compound	symmetry	case	theory	remark	work function Φ [eV]	expt.
WAlAs	I4mm	(110) surface, 7.0 Å film	DFT (PBEsol)	-	4.19	-
PtAu	P$\bar{6}$m2, #187	(11$\bar{2}$0) face, 5.6 Å film	WC	-	5.36	-
NbS2	R-3m	sheet, 4 layers	r2SCAN+rVV10	-	5.45	-
AgAl	R-3m	(10-11) surface, 5.1 Å film	PW91	-	4.10	-
TiVC$_2$	P4/mmm, #123	(110) face, 10.5 Å film	DFT (r2SCAN)	-	4.06	-
fluorite-type CoSi2	Fm-3m	(111) surface, 6.2 Å film	DFT (PBEsol)	-	5.15	CoSi2 (Fm-3m): work function = 4.77 eV (photoemission in ultrahigh vacuum)
hexagonal molybdenum phosphide	-	(11$\bar{2}$0) face, 8.1 Å film	RPBE	-	4.41	-
Heusler FeCo$_2$Ge	-	(110) face, 8.0 Å film	DFT (PBEsol)	-	4.83	-
L12 Fe$_3$Pt	Pm$\bar{3}$m, #221	(111) face, 6.4 Å film	DFT (r2SCAN)	-	4.93	-
CuCrS2	R3m	(11-20) surface, 5.2 Å film	DFT (PBE)	-	5.04	-
PdNb$_2$Se$_3$S$_3$	-	2D sheet	PW91	doubtful	5.24	-
Au	Fm-3m	(001) surface, 22.4 Å film	DFT (PBEsol)	-	5.23	work function = 5.47 eV (fcc, single crystal, (001) face)
NaAu2CdGe2	Imm2	(100) surface, 8.6 Å film	DFT (PBEsol)	-	3.83	-
TaNi3	Pmmn	(100) surface, 4.3 Å film	DFT (LDA)	-	4.98	-
CrMnTe$_2$	P4/mmm, #123	(110) face, 5.7 Å film	DFT (PBE)	-	4.19	-
HfWO4	Cmmm	(010) surface, 13.9 Å film	DFT (PBEsol)	-	3.66	-